Relaxed structures from a DFT study of Pt on In's site in InN (P63mc)

They can include metastable forms and reference structures, such as a clean host or a free molecule. Learned potentials proposed many of the starting structures, and made any amorphous part.

A periodic cell (In35N36Pt, charge -1), relaxed in DD-RSH-CAM:
72
Lattice="10.6423 0 0 5.3212 9.2165 0 0 0 11.4437" pbc="T T T"
Pt 10.651 1.574 0.447
N 3.524 2.022 2.137
N 7.106 2.022 2.137
N 8.844 5.132 2.147
N 12.428 5.127 2.144
N 5.318 5.085 2.16
N 7.093 8.158 2.172
N 10.641 8.187 2.155
N 14.186 8.154 2.168
N 10.622 2.086 2.379
In 5.316 1.022 2.821
In 3.531 4.074 2.836
In 7.103 4.074 2.838
In 10.634 4.161 2.821
In 5.319 7.135 2.849
In 8.869 7.16 2.845
In 12.409 7.156 2.846
In 1.786 0.973 2.873
In 8.835 0.966 2.878
N 1.788 1.014 5.032
N 5.326 1.027 5.005
N 8.859 1.009 5.037
N 3.548 4.083 5.01
N 7.103 4.08 5.013
N 10.646 4.135 4.998
N 5.324 7.152 5.018
N 8.874 7.175 5.017
N 12.419 7.174 5.019
In 10.644 2.076 5.643
In 3.553 2.041 5.723
In 7.097 2.04 5.729
In 5.325 5.102 5.703
In 8.87 5.126 5.711
In 12.422 5.125 5.711
In 7.095 8.182 5.715
In 10.646 8.195 5.712
In 14.197 8.18 5.723
N 10.641 2.095 7.796
N 3.537 2.028 7.896
N 7.108 2.026 7.903
N 5.319 5.092 7.872
N 8.852 5.131 7.865
N 12.429 5.13 7.866
N 7.079 8.186 7.874
N 10.641 8.19 7.885
N 14.201 8.187 7.884
In 1.707 1.036 8.546
In 5.32 1.018 8.591
In 8.938 1.037 8.553
In 3.535 4.087 8.57
In 7.104 4.087 8.571
In 10.639 4.11 8.608
In 5.321 7.141 8.57
In 8.857 7.17 8.584
In 12.422 7.169 8.585
N 1.62 1.009 10.695
N 9.049 1.007 10.711
N 3.537 4.08 10.739
N 7.113 4.078 10.739
N 10.642 4.25 10.695
N 5.328 7.099 10.736
N 8.84 7.222 10.748
N 5.327 1.05 10.767
N 12.454 7.22 10.75
In 3.455 2.032 11.403
In 7.197 2.031 11.406
In 5.326 5.064 11.429
In 8.896 5.134 11.403
In 12.39 5.129 11.401
In 7.045 8.197 11.435
In 10.646 8.192 11.42
In 14.249 8.189 11.436

A periodic cell (In35N36Pt, charge +1), relaxed in DD-RSH-CAM with forces of up to 0.11 eV/Å left:
72
Lattice="10.6423 0 0 5.3212 9.2165 0 0 0 11.4437" pbc="T T T"
In 8.829 5.147 0.04
In 12.443 5.134 0.032
In 10.653 8.192 0
N 10.624 2.198 1.975
N 3.537 2.055 2.136
N 7.101 2.062 2.142
N 7.076 8.212 2.144
N 14.21 8.219 2.15
N 5.313 5.109 2.163
N 8.829 5.173 2.189
N 12.436 5.167 2.181
N 10.645 8.208 2.167
In 1.756 1.048 2.788
In 5.32 1.041 2.841
In 8.874 1.053 2.804
In 10.63 4.2 2.833
In 3.539 4.098 2.867
In 7.088 4.104 2.874
In 5.321 7.16 2.85
In 8.858 7.215 2.868
In 12.429 7.21 2.867
N 1.761 1.039 4.961
N 5.331 1.039 5.015
N 8.895 1.042 4.976
N 3.543 4.098 5.036
N 7.107 4.099 5.042
N 10.647 4.123 4.996
N 5.326 7.161 5.013
N 8.877 7.183 5.033
N 12.428 7.183 5.035
In 3.545 2.046 5.698
In 7.113 2.049 5.71
In 10.654 2.082 5.684
In 5.324 5.116 5.715
In 8.877 5.133 5.726
In 12.417 5.132 5.727
In 7.091 8.201 5.684
In 10.652 8.208 5.715
In 14.209 8.206 5.695
N 3.538 2.017 7.883
N 7.125 2.02 7.899
N 10.661 2.056 7.851
N 5.317 5.083 7.885
N 8.887 5.101 7.911
N 12.395 5.103 7.915
N 7.092 8.161 7.854
N 10.648 8.186 7.885
N 14.202 8.178 7.875
In 1.758 0.984 8.528
In 8.92 1.007 8.532
In 5.33 1.012 8.566
In 3.536 4.072 8.568
In 7.101 4.08 8.571
In 10.639 4.067 8.624
In 5.326 7.133 8.558
In 8.875 7.162 8.565
In 12.42 7.164 8.567
N 1.647 0.954 10.728
N 5.349 1.032 10.749
N 3.521 4.063 10.742
N 7.114 4.078 10.742
N 5.331 7.094 10.727
N 8.887 7.171 10.737
N 12.438 7.179 10.746
N 9.085 1.025 10.755
N 10.606 4.039 10.905
In 3.518 2.022 11.419
In 7.161 2.048 11.429
Pt 10.694 2.074 11.401
In 5.315 5.06 11.439
In 7.078 8.125 11.426
In 14.25 8.15 11.436

A periodic cell (In35N36Pt, charge +1), relaxed in DD-RSH-CAM with forces of up to 0.13 eV/Å left:
72
Lattice="10.6423 0 0 5.3212 9.2165 0 0 0 11.4437" pbc="T T T"
In 3.537 2.042 0
In 8.819 5.135 0.021
In 12.424 5.116 0.014
In 7.081 8.136 0.005
N 10.706 2.128 2.042
N 7.123 2.058 2.141
N 14.214 8.218 2.143
N 3.569 2.052 2.155
N 5.318 5.116 2.161
N 8.855 5.144 2.174
N 12.437 5.15 2.167
N 7.098 8.19 2.163
N 10.653 8.2 2.163
In 1.806 1.02 2.824
In 5.345 1.031 2.846
In 8.899 1.048 2.812
In 10.649 4.16 2.834
In 3.548 4.098 2.865
In 7.093 4.103 2.862
In 5.327 7.164 2.855
In 8.878 7.186 2.867
In 12.434 7.196 2.854
N 1.782 1.03 4.992
N 5.335 1.034 5.018
N 8.898 1.041 4.985
N 3.547 4.096 5.035
N 7.104 4.103 5.029
N 10.651 4.112 5.001
N 5.331 7.168 5.02
N 8.88 7.178 5.033
N 12.431 7.178 5.024
In 3.555 2.047 5.713
In 7.112 2.054 5.698
In 10.665 2.069 5.685
In 5.324 5.12 5.712
In 8.878 5.127 5.713
In 12.419 5.13 5.718
In 7.1 8.198 5.704
In 10.655 8.203 5.711
In 14.206 8.203 5.694
N 3.531 2.024 7.897
N 7.101 2.036 7.88
N 10.653 2.049 7.853
N 5.309 5.1 7.882
N 8.871 5.108 7.895
N 12.392 5.105 7.905
N 7.09 8.18 7.88
N 10.643 8.186 7.883
N 14.192 8.184 7.873
In 8.891 1.021 8.512
In 1.75 1.004 8.564
In 5.322 1.015 8.563
In 3.534 4.08 8.567
In 7.088 4.089 8.562
In 10.626 4.069 8.585
In 5.319 7.148 8.56
In 8.87 7.163 8.566
In 12.414 7.164 8.563
N 5.334 1.028 10.745
N 9.002 1.067 10.709
N 3.52 4.072 10.74
N 7.086 4.094 10.733
N 5.323 7.132 10.732
N 8.88 7.169 10.74
N 12.429 7.17 10.743
N 1.67 0.994 10.787
N 10.586 4.016 10.837
In 7.124 2.066 11.424
Pt 10.661 2.058 11.409
In 5.301 5.092 11.436
In 10.649 8.192 11.442
In 14.228 8.182 11.426

A periodic cell (In35N36Pt, net moment 1 μB), relaxed in DD-RSH-CAM with forces of up to 0.25 eV/Å left:
72
Lattice="10.6423 0 0 5.3212 9.2165 0 0 0 11.4437" pbc="T T T"
In 7.099 8.173 0
N 10.665 2.05 2.123
N 3.559 2.045 2.16
N 7.1 2.049 2.157
N 5.317 5.115 2.158
N 8.863 5.121 2.163
N 12.422 5.123 2.157
N 7.099 8.177 2.164
N 10.648 8.191 2.157
N 14.196 8.192 2.153
In 1.78 1.017 2.82
In 5.33 1.021 2.849
In 8.886 1.031 2.815
In 10.643 4.092 2.818
In 12.421 7.171 2.846
In 3.546 4.091 2.852
In 7.093 4.096 2.853
In 5.322 7.163 2.851
In 8.877 7.167 2.853
N 1.787 1.022 5
N 5.332 1.026 5.021
N 8.881 1.029 4.998
N 3.552 4.096 5.023
N 7.1 4.099 5.021
N 10.65 4.101 4.999
N 5.329 7.168 5.021
N 8.881 7.171 5.022
N 12.427 7.172 5.019
In 3.553 2.045 5.706
In 7.11 2.049 5.701
In 10.658 2.052 5.684
In 5.325 5.121 5.71
In 8.879 5.121 5.702
In 12.418 5.122 5.705
In 7.104 8.196 5.702
In 10.653 8.196 5.712
In 14.2 8.201 5.701
N 3.545 2.038 7.882
N 7.1 2.044 7.878
N 10.652 2.047 7.855
N 5.315 5.113 7.881
N 8.867 5.115 7.874
N 12.41 5.115 7.882
N 7.095 8.185 7.874
N 10.646 8.189 7.884
N 14.193 8.193 7.878
In 8.886 1.031 8.549
In 1.766 1.015 8.573
In 5.325 1.022 8.569
In 3.541 4.088 8.566
In 7.093 4.094 8.564
In 10.635 4.085 8.567
In 5.323 7.162 8.564
In 8.869 7.163 8.569
In 12.42 7.165 8.569
N 5.341 1.032 10.745
N 8.915 1.062 10.736
N 3.541 4.089 10.739
N 7.09 4.105 10.736
N 10.616 4.096 10.749
N 5.328 7.163 10.736
N 8.882 7.169 10.739
N 12.435 7.174 10.745
N 1.781 0.992 10.752
Pt 10.653 2.048 11.33
In 3.55 2.047 11.439
In 7.115 2.071 11.438
In 5.313 5.117 11.43
In 8.854 5.126 11.442
In 12.418 5.114 11.437
In 10.651 8.194 11.43
In 14.22 8.205 11.434

A periodic cell (In35N36Pt, charge +2, net moment 1 μB), relaxed in HSE06 with forces of up to 0.20 eV/Å left:
72
Lattice="10.6423 0 0 5.3212 9.2165 0 0 0 11.4437" pbc="T T T"
In 3.563 2.075 0.001
In 8.824 5.139 0.007
In 12.426 5.126 0.003
In 7.081 8.127 0.005
In 10.645 8.197 0.002
N 10.664 2.104 1.935
N 3.548 2.054 2.148
N 7.101 2.062 2.144
N 14.2 8.204 2.148
N 5.309 5.118 2.157
N 8.841 5.144 2.158
N 12.425 5.142 2.152
N 7.086 8.185 2.155
N 10.642 8.201 2.163
In 1.81 0.999 2.822
In 8.842 1.016 2.825
In 10.632 4.175 2.811
In 5.325 1.028 2.854
In 3.539 4.103 2.866
In 7.082 4.11 2.867
In 5.317 7.159 2.865
In 8.87 7.184 2.867
In 12.416 7.186 2.859
N 1.765 1.036 4.977
N 5.325 1.038 5.02
N 8.885 1.042 4.981
N 3.54 4.102 5.029
N 7.096 4.106 5.03
N 10.641 4.105 4.97
N 5.322 7.175 5.026
N 8.871 7.18 5.03
N 12.422 7.18 5.025
In 3.546 2.056 5.702
In 7.1 2.061 5.702
In 10.65 2.073 5.678
In 5.316 5.125 5.711
In 8.871 5.129 5.707
In 12.41 5.129 5.709
In 7.093 8.2 5.7
In 10.646 8.205 5.711
In 14.195 8.203 5.701
N 10.647 2.062 7.85
N 3.53 2.037 7.891
N 7.103 2.045 7.893
N 5.307 5.114 7.879
N 8.87 5.117 7.889
N 12.39 5.117 7.895
N 7.088 8.195 7.884
N 10.639 8.196 7.88
N 14.188 8.205 7.887
In 1.752 1.022 8.518
In 8.891 1.039 8.502
In 5.319 1.021 8.554
In 3.533 4.096 8.556
In 7.084 4.104 8.558
In 10.627 4.087 8.576
In 5.315 7.158 8.557
In 8.87 7.171 8.559
In 12.407 7.174 8.557
N 5.332 1.033 10.739
N 3.522 4.088 10.729
N 7.085 4.106 10.729
N 5.319 7.148 10.729
N 8.877 7.18 10.734
N 12.423 7.181 10.738
N 1.627 1.023 10.802
N 9.041 1.096 10.78
N 10.594 4.01 10.827
Pt 10.661 1.998 11.425
In 7.091 2.097 11.441
In 5.301 5.107 11.435
In 14.219 8.157 11.442

A periodic cell (In35N36Pt, charge +2, net moment 1 μB), relaxed in DD-RSH-CAM with forces of up to 0.23 eV/Å left:
72
Lattice="10.6423 0 0 5.3212 9.2165 0 0 0 11.4437" pbc="T T T"
In 3.556 2.092 0.009
In 7.095 2.092 0.002
In 12.447 5.143 0.003
In 8.833 5.158 0.001
In 7.072 8.145 0.005
In 14.227 8.144 0.008
In 10.644 8.204 0.001
N 10.642 2.065 1.933
N 7.091 2.055 2.149
N 3.542 2.05 2.154
N 5.314 5.11 2.157
N 8.846 5.136 2.152
N 12.424 5.132 2.154
N 7.084 8.181 2.155
N 10.639 8.196 2.163
N 14.196 8.181 2.157
In 1.8 0.997 2.816
In 8.832 0.999 2.816
In 10.633 4.159 2.806
In 5.319 1.023 2.858
In 3.543 4.1 2.867
In 7.085 4.101 2.866
In 5.318 7.151 2.866
In 8.869 7.179 2.862
In 12.409 7.177 2.862
N 1.764 1.037 4.976
N 5.325 1.037 5.025
N 8.886 1.037 4.977
N 3.547 4.1 5.03
N 7.104 4.102 5.03
N 10.644 4.1 4.968
N 5.329 7.171 5.028
N 8.872 7.181 5.027
N 12.424 7.179 5.027
In 3.545 2.054 5.703
In 7.105 2.056 5.703
In 10.645 2.067 5.68
In 5.324 5.122 5.712
In 8.875 5.13 5.704
In 12.416 5.128 5.703
In 7.096 8.202 5.7
In 10.648 8.204 5.71
In 14.2 8.2 5.697
N 3.52 2.038 7.896
N 7.1 2.039 7.897
N 10.63 2.066 7.854
N 5.31 5.11 7.88
N 8.866 5.125 7.889
N 12.395 5.12 7.886
N 7.081 8.204 7.886
N 10.635 8.197 7.881
N 14.188 8.201 7.882
In 1.736 1.032 8.522
In 8.884 1.028 8.522
In 5.312 1.023 8.556
In 3.534 4.099 8.557
In 7.087 4.1 8.557
In 10.631 4.1 8.558
In 5.314 7.156 8.554
In 8.864 7.18 8.559
In 12.405 7.176 8.553
N 5.324 1.042 10.742
N 3.539 4.1 10.73
N 7.107 4.102 10.729
N 5.328 7.145 10.726
N 8.872 7.199 10.733
N 12.425 7.191 10.736
N 1.605 1.075 10.81
N 9.035 1.056 10.805
N 10.637 4.039 10.804
Pt 10.641 2.042 11.41
In 5.322 5.106 11.434

A periodic cell (In35N36Pt, charge +2, atomic moments summing to 0.8 μB), relaxed in r2SCAN:
72
Lattice="10.6423 0 0 5.3212 9.2165 0 0 0 11.4437" pbc="T T T"
In 12.443 5.139 0.008
In 8.825 5.152 0.012
In 10.646 8.204 0
N 10.643 2.11 1.958
N 3.543 2.05 2.146
N 7.093 2.061 2.146
N 7.082 8.191 2.149
N 14.199 8.201 2.149
N 5.309 5.116 2.154
N 8.842 5.143 2.16
N 12.42 5.142 2.155
N 10.638 8.199 2.161
In 1.79 1.013 2.815
In 8.845 1.024 2.819
In 10.63 4.168 2.829
In 5.32 1.027 2.853
In 3.537 4.098 2.858
In 7.08 4.106 2.866
In 5.316 7.158 2.86
In 8.864 7.187 2.866
In 12.413 7.189 2.86
N 1.76 1.037 4.976
N 5.323 1.038 5.021
N 8.886 1.041 4.981
N 3.54 4.1 5.023
N 7.099 4.103 5.031
N 10.641 4.105 4.986
N 5.323 7.172 5.023
N 8.87 7.179 5.029
N 12.422 7.179 5.026
In 3.542 2.055 5.701
In 7.102 2.057 5.705
In 10.646 2.069 5.691
In 5.318 5.122 5.707
In 8.871 5.131 5.711
In 12.414 5.129 5.709
In 7.092 8.201 5.698
In 10.646 8.205 5.709
In 14.197 8.204 5.698
N 3.529 2.036 7.888
N 7.108 2.04 7.895
N 10.644 2.055 7.861
N 5.311 5.108 7.875
N 8.873 5.117 7.897
N 12.393 5.116 7.896
N 7.089 8.189 7.878
N 10.64 8.196 7.878
N 14.191 8.197 7.883
In 1.755 1.014 8.532
In 8.89 1.026 8.528
In 5.318 1.022 8.554
In 3.536 4.093 8.556
In 7.088 4.1 8.559
In 10.633 4.084 8.566
In 5.318 7.152 8.554
In 8.871 7.174 8.56
In 12.408 7.174 8.554
N 5.331 1.037 10.736
N 3.525 4.085 10.727
N 7.099 4.102 10.728
N 5.325 7.141 10.725
N 8.879 7.185 10.733
N 12.425 7.186 10.735
N 1.636 1.035 10.781
N 9.026 1.079 10.784
N 10.611 4.006 10.834
In 3.547 2.064 11.439
In 7.101 2.085 11.44
Pt 10.652 2.067 11.405
In 5.309 5.097 11.434
In 7.079 8.142 11.44
In 14.227 8.157 11.441
